orthorhombic Mn$_{2}$FeB$_{2}$ in Cmmm by PBEsol => longitudinal speed of sound in a polycrystal 7.959 km/s, transverse speed of sound in a polycrystal 4.659 km/s, elastic Debye temperature 749.5 K
BC8 Si, at 4.5 gigapascals by LDA (VWN) => theoretical band gap 0.00 eV [experiment: Si (BC8, Ia-3) at ambient pressure: band gap 0.03 eV (direct)]
monoclinic Mg$_{3}$HgTe$_{4}$ in Pm, with the lattice vectors of Cd$_{3}$HgTe$_{4}$ by TM => theoretical smallest direct gap 1.232 eV
rhombohedral In$_{2}$Sc$_{3}$N$_{5}$ in R3m by HSE06 => theoretical band gap 2.45 eV
tetragonal LiSrAs in P4/nmm by PBEsol => elastic constant C33 56.22 GPa, elastic constant C44 32.21 GPa, Poisson's ratio (Hill average) 0.212, longitudinal speed of sound in a polycrystal 4.504 km/s, transverse speed of sound in a polycrystal 2.724 km/s, elastic Debye temperature 315.6 K
ScPtBi in F-43m by PET-OMAD-S (machine-learned potential) => energy of formation -0.96 eV per atom
orthorhombic PbTe$_{2}$ in Pnnm by HSE06 => density 6.489 g/cm³, mean distance to the nearest neighbour 2.912 Å, lattice constant a 6.171 Å, lattice constant b 7.923 Å, lattice constant c 4.840 Å, mean distance from the Te site to its first shell of neighbours 2.739 Å
trigonal CaSn$_{2}$ in P-3m1, uniaxial [11-20] strain of +4.5%, laterally clamped by HISS => uniaxial stress, positive in tension 3.151 GPa
monoclinic Pb$_{5}$Se$_{4}$Te in C2/m, under uniaxial strain of +0.75% in the [001] direction by PBEsol => energy relative to the unstrained cell 0.231 meV/atom, uniaxial stress, positive in tension 0.339 GPa
rhombohedral VRh$_{3}$ in R-3m by r2SCAN+SOC => volume 13.4 Å³ per atom [experiment: VRh3 (Pm-3m): volume 13.66 Å³/atom (diffraction)]
alpha-SrSiO3 in C2/c, -1.6% biaxial strain in the (100) plane by vdW-DF-C09 => theoretical band gap 4.74 eV
monoclinic BaAgSi$_{2}$P$_{3}$ in P2$_{1}$/m, with the lattice vectors of BaCuSi$_{2}$P$_{3}$ by HSEsol => theoretical smallest direct gap 2.199 eV